With PBE, we obtain for PtCo₂RuSi₈ in No. 160 a DOS within ~0.4 eV of EF of 0.346 states/eV per atom. With PBEsol, we obtain for CrTi6C4Al in P-6m2 a DOS within ~0.4 eV of EF of 0.455 states/eV per atom, an electron spin polarization in an energy window around EF of 4.77 % and a largest atomic spin magnetic moment of 2.530 μ_B. Experiment gives unstrained FeP (MnP-type orthorhombic, helimagnetic, Pnma) an ordered moment of 0.46 μB (for Fe, neutron diffraction). With PBEsol, we obtain for iron monophosphide in No. 62 (in the FeAs lattice) a DOS within ~0.4 eV of EF of 0.581 states/eV per atom and a largest atomic spin magnetic moment of 0.999 μ_B. Calculations on IrNi in No. 166 with PBE (remark: doubtful: the average over energy may be far from the value at the Fermi level itself, and can even change the other way) yield a DOS within ~0.4 eV of EF of 1.604 states/eV per atom. Calculations on ScB₃P₄ in No. 38 with rVV10 yield a DOS within ~0.4 eV of EF of 0.237 states/eV per atom. In the lab, HfN (Fm-3m) shows a shear modulus of 202 GPa (cubic), a Young's modulus of 411 GPa (rock salt), a C11 of 679 GPa (rock salt) and a C12 of 119 GPa (295 K, neutron scattering). With r²SCAN, we obtain for rock-salt HfN in Fm-3m a DOS within ~0.4 eV of EF of 0.284 states/eV per atom, a G_VRH of 167.4 GPa, a Young's modulus E in the Hill approximation of 419.4 GPa, an elastic stiffness c11 of 502.1 GPa, an elastic stiffness c12 of 236.5 GPa and an elastic stiffness c13 of 114.0 GPa. With revTPSS, we obtain for Al₄W₉Ti₃ in No. 5 a DOS within ~0.4 eV of EF of 0.717 states/eV per atom. With PBE, we obtain for lithium niobite in No. 164 a DOS within ~0.4 eV of EF of 0.299 states/eV per atom and an E − E(P63/mmc ordering) of 478.7 meV/atom. Calculations on Ni₉PtFeMn in No. 156 (under biaxial strain of -2.4% in the (0001) plane) with PBEsol yield a DOS within ~0.4 eV of EF of 1.110 states/eV per atom, an electron spin polarization in an energy window around EF of -33.12 %, a largest atomic spin magnetic moment of 3.214 μ_B, an energy relative to the unstrained structure of 20.43 meV/atom and an average in-plane normal stress (+ tensile, − compressive) of -12.92 GPa. Calculations on Mo₅WC₆ in No. 38 (-0.5% strain applied along the [001] axis) with PBE yield a DOS within ~0.4 eV of EF of 0.212 states/eV per atom. Calculations on ordered PtS₀.₇₅Se₀.₇₅Te₀.₅ in No. 6 with LDA (remark: doubtful) yield a DOS within ~0.4 eV of EF of 0.266 states/eV per atom. With PBEsol, we obtain for GaIn5N6 in Amm2 a DOS within ~0.4 eV of EF of 0.169 states/eV per atom. Calculations on GaAl7As8 in C2/m (-2.25% uniaxial strain along [100], other dimensions held) with PBEsol yield a DOS within ~0.4 eV of EF of 0.217 states/eV per atom, an energy relative to the unstrained structure of 5.103 meV/atom and a uniaxial stress σ (positive in tension) of -4.063 GPa. With r²SCAN, we obtain for NbWO₄ in No. 113 a DOS within ~0.4 eV of EF of 0.339 states/eV per atom. With PBEsol, we obtain for Bi₂La in No. 64 (under biaxial strain of -1% in the (010) plane) a DOS within ~0.4 eV of EF of 0.454 states/eV per atom, an energy relative to the unstrained structure of 2.381 meV/atom and an average in-plane normal stress (+ tensile, − compressive) of -1.123 GPa. With LDA, we obtain for ZnSnS₂ in No. 123 a DOS within ~0.4 eV of EF of 0.313 states/eV per atom. Calculations on Rh₂CuSe₄ in No. 227 with PBEsol yield a DOS within ~0.4 eV of EF of 0.440 states/eV per atom. Calculations on TaNbO4 in Pmmm (+1% uniaxial strain along [010]) with rev-vdW-DF2 yield a DOS within ~0.4 eV of EF of 0.405 states/eV per atom. Calculations on V₄HfC₃ in No. 194 (under 5 GPa) with PBEsol yield a DOS within ~0.4 eV of EF of 0.662 states/eV per atom. Calculations on ordered Co₂Si₀.₂₅Ge₀.₇₅ in No. 187 (under 5 GPa) with PBEsol yield a DOS within ~0.4 eV of EF of 1.147 states/eV per atom. With PBEsol, we obtain for Hf₅W₃Si₆Ge₂ in No. 25 a DOS within ~0.4 eV of EF of 0.445 states/eV per atom. In experiments on unstrained FePt3 (Pm-3m), the ordered moment is 3.3 μB (for Fe, neutron diffraction). Calculations on FePt3 in P4/mmm (+1% biaxial strain in the (001) plane) with PBEsol yield a DOS within ~0.4 eV of EF of 0.947 states/eV per atom, a largest atomic spin magnetic moment of 3.239 μ_B, an energy relative to the unstrained structure of 2.633 meV/atom and an average in-plane normal stress (+ tensile, − compressive) of 2.839 GPa. With SCAN, we obtain for SnBaN₃ in No. 74 (in the BaSnO₃ lattice) a DOS within ~0.4 eV of EF of 0.934 states/eV per atom. Calculations on Ta₅Ge₃ in No. 140 with PBEsol yield a DOS within ~0.4 eV of EF of 0.489 states/eV per atom.